tetragonal Pt2USi2 (I4/mmm, No. 139) was studied in PET-OMat-S (machine-learned potential) (remark: doubtful: the cell is unstable against strain in DFT), where its isotropic shear modulus μ (Hill approximation) equals 39.43 GPa, its Young's modulus (Voigt–Reuss–Hill average) equals 108.5 GPa, its ν_VRH equals 0.376, its longitudinal wave speed c_L in a polycrystal equals 3.855 km/s, its polycrystalline transverse sound velocity equals 1.718 km/s and its θ_D from elastic constants equals 224.4 K.
Within DFT-PBEsol, rhombohedral In2LaNaCl6 (R3, No. 146) is found to have an isotropic shear modulus μ (Hill approximation) of 4.70 GPa, a Young's modulus (Voigt–Reuss–Hill average) of 12.85 GPa, a C11 of 27.96 GPa, a C12 of 20.27 GPa and a C13 of 12.11 GPa.
rhombohedral Mo3Ta4 (R3m, No. 160) was studied in PET-OMAD-S (machine-learned potential), where its isotropic shear modulus μ (Hill approximation) equals 59.62 GPa, its Young's modulus (Voigt–Reuss–Hill average) equals 163.5 GPa, its total-energy difference E − E_C2/m equals 60.97 meV/atom, its ν_VRH equals 0.371, its longitudinal wave speed c_L in a polycrystal equals 4.478 km/s and its polycrystalline transverse sound velocity equals 2.026 km/s.
LiPd2Sb (Fm-3m) (on the lattice of YPd2Sb) was studied in MACE-MPA-0 (machine-learned potential), where its isotropic shear modulus μ (Hill approximation) equals 9.41 GPa, its Young's modulus (Voigt–Reuss–Hill average) equals 25.70 GPa, its C11 equals 43.16 GPa, its C12 equals 26.45 GPa, its C44 equals 10.18 GPa and its ν_VRH equals 0.366.
Within DFT-PBEsol, rhombohedral PdBa2Se (R-3m, No. 166) is found to have an isotropic shear modulus μ (Hill approximation) of 18.14 GPa, a Young's modulus (Voigt–Reuss–Hill average) of 46.56 GPa, a C11 of 58.11 GPa, a C12 of 20.55 GPa and a C13 of 27.55 GPa.
Within PET-OMat-S (machine-learned potential), orthorhombic B4N3P (Amm2, No. 38) is found to have an isotropic shear modulus μ (Hill approximation) of 224.3 GPa, a Young's modulus (Voigt–Reuss–Hill average) of 524.4 GPa, a ν_VRH of 0.169, a Vickers hardness (empirical model) of 33.86 GPa, a longitudinal wave speed c_L in a polycrystal of 13.12 km/s and a polycrystalline transverse sound velocity of 8.281 km/s.
tetragonal Pb2SnSi13 (P-42m, No. 111) was studied in DFT (r2SCAN), where its isotropic shear modulus μ (Hill approximation) equals 52.12 GPa, its Young's modulus (Voigt–Reuss–Hill average) equals 128.0 GPa, its C11 equals 130.5 GPa, its C12 equals 52.78 GPa, its C13 equals 51.94 GPa and its C33 equals 132.3 GPa.
orthorhombic NiCo3Lu2Si4 (C222, No. 21) was studied in PET-OMat-S (machine-learned potential), where its isotropic shear modulus μ (Hill approximation) equals 82.90 GPa, its Young's modulus (Voigt–Reuss–Hill average) equals 209.1 GPa, its ν_VRH equals 0.261, its longitudinal wave speed c_L in a polycrystal equals 5.625 km/s, its polycrystalline transverse sound velocity equals 3.197 km/s and its θ_D from elastic constants equals 436.1 K.
Measurements on Sc2O3 (Ia-3) find a shear modulus of 90.5 GPa (on a polycrystal). Measurements on unstrained Sc2O3 (Ia-3) find a Young's modulus of 227.6 GPa (sonic resonance). Within DFT (r2SCAN), hexagonal Sc2O3 (P63/mmc, No. 194) (with the lattice vectors of Ga2O3) is found to have an isotropic shear modulus μ (Hill approximation) of 65.28 GPa, a Young's modulus (Voigt–Reuss–Hill average) of 184.5 GPa, a C11 of 519.1 GPa, a C12 of 447.9 GPa and a C13 of 216.8 GPa.
Within SevenNet-l3i5+D3(BJ) (machine-learned potential), C16H22Br6F2Sb2Sn (P-1) is found to have an isotropic shear modulus μ (Hill approximation) of 4.12 GPa, a Young's modulus (Voigt–Reuss–Hill average) of 10.96 GPa and a ν_VRH of 0.329.
NbWGaC (Pm) was studied in PET-MAD-S 1.6 (machine-learned potential), where its isotropic shear modulus μ (Hill approximation) equals 101.8 GPa, its Young's modulus (Voigt–Reuss–Hill average) equals 260.5 GPa, its ν_VRH equals 0.279, its longitudinal wave speed c_L in a polycrystal equals 5.532 km/s, its polycrystalline transverse sound velocity equals 3.063 km/s and its θ_D from elastic constants equals 424.5 K.
Within PET-MAD-S 1.6+D3(BJ) (machine-learned potential), BaGe7P10 (P1) is found to have an isotropic shear modulus μ (Hill approximation) of 32.03 GPa, a Young's modulus (Voigt–Reuss–Hill average) of 78.61 GPa, a ν_VRH of 0.227, a longitudinal wave speed c_L in a polycrystal of 4.719 km/s, a polycrystalline transverse sound velocity of 2.804 km/s and a θ_D from elastic constants of 331.7 K.
monoclinic Al2SSeTe (Cm, No. 8) was studied in SevenNet-l3i5 (machine-learned potential), where its isotropic shear modulus μ (Hill approximation) equals 15.65 GPa, its Young's modulus (Voigt–Reuss–Hill average) equals 38.63 GPa, its ν_VRH equals 0.234, its longitudinal wave speed c_L in a polycrystal equals 3.566 km/s, its polycrystalline transverse sound velocity equals 2.101 km/s and its θ_D from elastic constants equals 229.9 K.
Within rVV10, trigonal Pt2ZrS3Se3 (P3m1, No. 156) is found to have an isotropic shear modulus μ (Hill approximation) of 30.69 GPa, a Young's modulus (Voigt–Reuss–Hill average) of 75.56 GPa, a C11 of 149.9 GPa, a C12 of 40.67 GPa, a C13 of 23.11 GPa and a C33 of 39.69 GPa.
Within MACE-MPA-0 (machine-learned potential), Cs4Pd2Te3Se (C2/m) (Cm order with 0% unlike pairs) is found to have an isotropic shear modulus μ (Hill approximation) of 5.61 GPa, a Young's modulus (Voigt–Reuss–Hill average) of 15.35 GPa, a highest Γ-point phonon frequency of the simulation cell of 185.2 cm-1, a ΔE relative to the Pm configuration of 1.426 meV/atom, a ν_VRH of 0.369 and a longitudinal wave speed c_L in a polycrystal of 2.271 km/s.
Within SevenNet-0 (machine-learned potential), tetragonal Co3Cr (I4/mmm, No. 139) is found to have an isotropic shear modulus μ (Hill approximation) of 53.42 GPa, a Young's modulus (Voigt–Reuss–Hill average) of 145.5 GPa, a C11 of 198.1 GPa, a C12 of 153.9 GPa, a C13 of 166.6 GPa and a C33 of 224.8 GPa.